{"formula": "monoclinic K2CuGa3Se6", "sg": "C2/c", "xc": "GGA-PBE", "calculated band gap [eV]": 1.05}
{"formula": "HfGeO4", "sg": "I41/a", "xc": "optB88-vdW", "calculated band gap [eV]": 4.10}
{"formula": "rhombohedral thallium bismuth disulfide", "sg": "R-3m", "case": "geometry optimized at the r²SCAN+rVV10 level", "xc": "QSGW", "calculated band gap [eV]": 1.07, "observed": "band gap = 0.4 eV"}
{"formula": "chalcostibite CuSbS2", "sg": "Pnma", "xc": "HSE06+D3", "calculated band gap [eV]": 1.71, "observed": "band gap = 1.5 eV"}
{"formula": "monoclinic KZn4(BO3)3", "sg": "P2/c", "xc": "HSE06+D3", "calculated band gap [eV]": 4.75}
{"formula": "α′-NaV2O5", "xc": "HSE06", "calculated band gap [eV]": 1.56, "observed": "optical gap = 0.9 eV (single crystal, 300 K, ellipsometry)"}
{"formula": "tetragonal BaCuSeF", "sg": "P4/nmm", "case": "r²SCAN-relaxed geometry", "xc": "HSE06", "calculated band gap [eV]": 2.55, "observed": "band gap = 3.0 eV (298 K, bulk sample, undoped)"}
{"formula": "cubic barium boride", "sg": "Pm-3m", "xc": "PBE0", "calculated band gap [eV]": 1.04}
{"formula": "pyrite-type RhSe2", "sg": "Pa-3", "case": "on the r2SCAN structure", "xc": "mTASK", "calculated band gap [eV]": 0.00, "observed": "RhSe2 (phase not stated): optical gap = 0.6 eV (300 K, direct)"}
{"formula": "monoclinic CsBa2SnS4Cl", "sg": "P2_1/c", "xc": "r²SCAN0", "calculated band gap [eV]": 4.85, "observed": "CsBa2SnS4Cl (α, monoclinic): band gap = 2.6 eV"}
{"formula": "wurtzite GaN", "sg": "P63mc", "case": "on the r2SCAN structure", "xc": "B3LYP", "calculated band gap [eV]": 3.61, "observed": "band gap = 3.39 eV (bulk)"}
{"formula": "schafarzikite (FeSb2O4)", "xc": "RPBE", "calculated band gap [eV]": 0.44}
{"formula": "cubic Ag7AsS6", "sg": "P2_13", "case": "r²SCAN-relaxed geometry", "xc": "DD-RSH-CAM with spin-orbit coupling", "calculated band gap [eV]": 1.75}
{"formula": "ZrGeTe4", "sg": "Cmc21", "xc": "SCAN", "calculated band gap [eV]": 0.46, "observed": "band gap = 0.5 eV (photoresponse onset)"}
{"formula": "antifluorite dimagnesium germanide", "xc": "r²SCAN-L", "calculated band gap [eV]": 0.42, "observed": "band gap = 0.54 eV (polycrystal)"}
{"formula": "monoclinic CsCdInTe3", "sg": "C2/c", "xc": "HSE06, corrected for spin-orbit coupling", "calculated band gap [eV]": 1.76, "observed": "band gap = 1.78 eV (monoclinic)"}